According to PBE, FeNi (space group Pm-3m) has a cell volume per atom of 11.6 Å³/atom. Experimentally, FeNi (P4/mmm) has a volume of 11.49 Å³/atom (diffraction). At the PBEsol level, K2NiO2 (space group I4/mmm) (-3.6% (001) biaxial strain) shows a maximum spin magnetic moment on a single atom of 1.204 μ_B, a strain-induced change in total energy of 10.59 meV per atom and a mean in-plane normal stress in the tension-positive convention of -2.442 GPa. At the PBE level, NbMoCo6 (space group P-6m2) (-2.25% [0001] uniaxial strain, lateral dimensions fixed) shows a spin polarization ratio near the Fermi energy of 8.42 %, a strain-induced change in total energy of 9.248 meV per atom and a uniaxial stress σ (positive in tension) of -9.900 GPa. At the LDA level, cubic SrTiO3 (space group Pm-3m) (+1% biaxial strain in the (001) plane) shows a calculated min. direct gap of 2.050 eV. In the lab, unstrained SrTiO3 (cubic perovskite, Pm-3m) shows a smallest direct gap of 3.75 eV (Γ-Γ). At the MACE-MPA-0 (machine-learned potential) level, Ti2TaNbO8 (space group Pnc2) shows a frequency of the lowest Γ-point optical mode (negative values denote imaginary frequencies) of 35.19 1/cm. According to LDA, rutile ZnF2 (space group P4_2/mnm) (+0.8% (001) biaxial strain) has a calculated min. direct gap of 3.197 eV. In experiments on unstrained ZnF2 (P42/mnm), the band gap is 7.0 eV. At the LDA level, Mn2Ge2Se3Te (space group Pm) (uniaxially strained by -2.4% along [100]) shows a density of states N(E) averaged over approximately EF ± 0.2 eV of 0.361 states/eV per atom, a spin polarization ratio near the Fermi energy of -10.61 % and a maximum spin magnetic moment on a single atom of 4.090 μ_B. At the r2SCAN+rVV10 level, LaIr3 (space group R-3m) (remark: doubtful: the average over energy may be far from the value at the Fermi level itself, and can even change the other way) shows a density of states N(E) averaged over approximately EF ± 0.4 eV of 0.801 states/eV per atom. According to PET-MAD-S 1.6 (machine-learned potential), Hf2Ag (space group I4/mmm) (remark: without LO-TO splitting) has a highest Γ-point phonon frequency of 154 1/cm. According to PBEsol, Si3Sn (space group P-4m2) (remark: doubtful: the gap is so narrow that the bands may be crossed or inverted) has a calculated VBM–CBM gap of 0.10 eV. According to PBEsol, Sc2InAl3Mg3O12 (space group Cm) has a cell volume per atom of 10.9 Å³/atom. According to PBE0@PBE, a 2D slab of WS2 has a calculated VBM–CBM gap of 2.97 eV. According to PBEsol, HgZnTe2 (space group P3m1) (+1.5% (0001) biaxial strain) has a cell volume per atom of 31.9 Å³/atom. At the MACE-MPA-0 (machine-learned potential) level, Al2PAs (space group R3m) shows a G_VRH of 39.02 GPa, an aggregate Young's modulus Y (VRH) of 102.4 GPa, an elastic modulus C11 of 152.0 GPa, an elastic modulus C12 of 64.47 GPa, an elastic modulus C13 of 55.79 GPa and an elastic modulus C33 of 162.3 GPa. According to PBE, MoReSe4 (space group P-6m2) (remark: doubtful: it includes the strain energy of another functional's geometry) has a formation energy per atom of -0.33 eV per atom. According to PBEsol, Al4NPSb2 (space group R3m) has a cell volume per atom of 21.7 Å³/atom. According to PBE, MgZnO2 (space group R3m) (at 8 GPa) has a calculated VBM–CBM gap of 1.48 eV. Experiment gives Mg0.5Zn0.5O (alloy) a band gap of 4.5 eV (film). At the PBEsol level, sulvanite-type Cu3TaS4 (space group P-43m) (lattice parameters set to Cu3TaSe4 values) shows a G_VRH of 23.53 GPa, an aggregate Young's modulus Y (VRH) of 55.68 GPa, an elastic modulus C11 of 76.83 GPa, an elastic modulus C12 of 5.52 GPa and an elastic modulus C44 of 17.71 GPa. According to PBE, TaNbC2 (space group P-6m2) (-1.2% (11-20) biaxial strain) has an a-axis length of 3.034 Å, a unit-cell edge length c of 5.683 Å, a D_calc of 10.81 g cm⁻³, a mean nearest-neighbour distance of 2.254 Å, a shortest bond length from C to its first coordination sphere of 2.253 Å and a maximum first-shell C–neighbour separation r_max of 2.269 Å. At the PBEsol level, TiGeC2 (space group P3m1) (lattice parameters set to TiSiC2 values) shows a mean nearest-neighbour distance of 1.946 Å and an average distance from the Ge site to its 4 nearest neighbors of 1.951 Å. According to WC, CaZn5O6 (space group R3) has a calculated min. direct gap of 1.150 eV. At the PBE level, NaLiH2S2 (space group Pccm) shows a reciprocal of the direction-averaged inverse hole effective mass of 1.270 m0. According to LDA, SnGe (space group P6_3/mmc) (external pressure of 6 GPa) has a calculated VBM–CBM gap of 0.00 eV. At the Stillinger-Weber (force field) level, Cd3HgZn2S6 (space group Cm) (uniaxially strained by -1.2% along [100]) shows a strain-induced change in total energy of 0.843 meV per atom and a uniaxial stress σ (positive in tension) of -0.968 GPa.